First-principles data

Formula; Symmetry; System; Theory; Remark; Result; observed
hexagonal La2O3; P-3m1; at 3 GPa; DFT (PBE); -; calculated E_gap 3.87 eV; La2O3 (P-3m1) at ambient pressure: band gap = 6.0 eV (indirect, approximate)
SnHf3O8; Immm; -; DFT (PBEsol); without LO-TO splitting; ω_max(Γ) 775 cm⁻¹; -
C-type Lu2Si2O7; -; (010) plane strained biaxially by +2%; DFT (PBEsol); -; "lattice parameter along the a axis 6.880 angstrom; b lattice parameter 8.653 angstrom; c-axis lattice parameter 4.835 angstrom; crystal density 6.111 g cm⁻³; average nearest-neighbor distance 1.745 angstrom; distance from silicon to the closest atom in its first coordination shell 1.641 angstrom"; "Lu2Si2O7 (C2/m): a = 6.762, b = 8.835, c = 4.711 Å (293 K, X-ray diffraction, on the paper's own axes); unstrained Lu2Si2O7 (thortveitite type, monoclinic, C2/m): density = 6.23 g/cm³"
In3PAs2; I-4m2; -; DFT (PBEsol); -; B_0 59 GPa; -
GaInPSb; Pmm2; -; DFT (PBE); -; volume per atom 28.1 Å³ per atom; -
AlCuAg; C2/m; (001) plane strained biaxially by -1.5%; DFT (PBEsol); -; "electronic DOS in a window of about ±0.2 eV centered on the Fermi energy 0.250 states/eV per atom; direction-averaged in-plane stress σ_ip (positive for tension) -1.618 GPa"; -
Zr2HfO6; P-3m1; -; MACE-MPA-0 (machine-learned potential); -; ΔE_f -3.52 eV/atom; -
WO2; Pa-3; -; DFT (r2SCAN); -; electronic DOS in a window of about ±0.4 eV centered on the Fermi energy 1.005 states/eV per atom; -
PdAs2; Pa-3; -; DFT (r2SCAN); -; "Hill-averaged Poisson ratio 0.277; polycrystalline longitudinal elastic wave velocity v_l 5.142 km s⁻¹; polycrystalline transverse sound velocity 2.854 km s⁻¹; Debye temperature from elastic wave velocities 359.3 K"; -
NbOSe; -; ultrathin sheet; DFT (PBEsol); -; "lattice parameter along the a axis 3.182 angstrom; average nearest-neighbor distance 2.250 angstrom; height difference Δz between the highest and lowest atoms 2.799 angstrom"; -
AuBr; P42/ncm; -1.5% uniaxial strain parallel to [100]; HSE06@PBE; -; calculated minimum vertical band gap 2.349 eV; -
gamma-Nb4N3; -; (110) plane strained biaxially by -1.5%; DFT (PBE); -; "electronic DOS in a window of about ±0.2 eV centered on the Fermi energy 0.401 states/eV per atom; E_strained − E_unstrained 9.342 meV/atom; direction-averaged in-plane stress σ_ip (positive for tension) -8.197 GPa"; -
rocksalt FeO; -; -; LAK; -; volume per atom 10.0 Å³ per atom; volume = 10.12 Å³/atom (298 K, diffraction)
TiFeH2; Cmmm; -2.4% biaxial strain in the (001) plane, other dimensions held; CHGNet 0.3.0 (machine-learned potential); -; "E_strained − E_unstrained 10.82 meV/atom; direction-averaged in-plane stress σ_ip (positive for tension) -10.40 GPa"; -
InBN2; P-3m1; -; r2SCAN+rVV10; -; electronic DOS in a window of about ±0.2 eV centered on the Fermi energy 0.164 states/eV per atom; -
Ti2NI; P-6m2; -; PET-OMAD-S (machine-learned potential); without LO-TO splitting; ω_max(Γ) 414 cm⁻¹; -
SnGe2O3; I4/mmm; -; DFT (PBE); -; volume per atom 19.4 Å³ per atom; -
ordered Li3Cd0.5Zn0.5; R-3m; (0001) plane strained biaxially by -1.2%; TPSS; -; volume per atom 17.0 Å³ per atom; -
ordered In0.5Al0.5Bi; P-4m2; (001) plane strained biaxially by +0.8%; PET-MAD-S 1.6 (machine-learned potential); -; volume per atom 35.4 Å³ per atom; -
Al5Ta; R-3c; +2.25% uniaxial strain parallel to [0001]; EAM (force field); doubtful: it relaxed to a cell whose proportions differ from the given one's by over 8%; volume per atom 17.0 Å³ per atom; -
TiHfPb2O6; P4mm; (100) plane strained biaxially by -1.5%; MACE-MPA-0 (machine-learned potential); -; volume per atom 13.7 Å³ per atom; -
hexagonal diamond (C); -; (0001) plane strained biaxially by +2%; DFT (PBEsol); without LO-TO splitting; ω_max(Γ) 1268 cm⁻¹; unstrained C (diamond, Fd-3m): highest zone-centre phonon = 1332 cm⁻¹ (single crystal, Raman)
B2NP; P-6m2; at 4.5 GPa; SevenNet-l3i5+D3(BJ) (machine-learned potential); -; volume per atom 10.8 Å³ per atom; -
Bi2Sb2SeTe5; Cm; -; PBE+D3(BJ); -; "lattice parameter along the a axis 15.28 angstrom; b lattice parameter 4.247 angstrom; c-axis lattice parameter 9.574 angstrom; crystal density 7.392 g cm⁻³; average nearest-neighbor distance 2.905 angstrom; β (conventional cell) 94.45 degrees"; -
Cu2MnGaSe4; I-4; +1.6% biaxial strain in the (001) plane, other dimensions held; PET-OMat-S (machine-learned potential); -; "E_strained − E_unstrained 4.337 meV/atom; direction-averaged in-plane stress σ_ip (positive for tension) 1.873 GPa"; -
half-Heusler NiHfSi; -; -; PET-OMat-S (machine-learned potential); -; ΔE_f -0.81 eV/atom; -
ordered Sn0.2Ge0.4Si0.4; Cm; -; DFT (PBEsol); -; "lattice parameter along the a axis 13.45 angstrom; b lattice parameter 4.063 angstrom; c-axis lattice parameter 9.960 angstrom; crystal density 4.480 g cm⁻³; average nearest-neighbor distance 2.434 angstrom; β (conventional cell) 119.3 degrees"; -
FeCdBr4; -; ultrathin sheet, lattice fixed to that of MnFeBr4; DFT (PBEsol); -; work function Φ 5.10 eV; -
ordered W0.6Mo0.4Si2; C2/m; -0.5% uniaxial strain parallel to [001]; DFT (PBEsol); -; volume per atom 13.3 Å³ per atom; -
ordered Ge0.5Si2.5N4; I-4; (110) plane strained biaxially by -2%; GFN1-xTB (tight binding); -; "E_strained − E_unstrained 10.68 meV/atom; direction-averaged in-plane stress σ_ip (positive for tension) -8.194 GPa"; -
Ga4SeS3; Pm; -; HSE06@PBE; -; calculated E_gap 2.58 eV; -
InSbTe3; -; ultrathin sheet, +0.75% in-plane biaxial strain; DFT (PBE); -; calculated E_gap 0.33 eV; -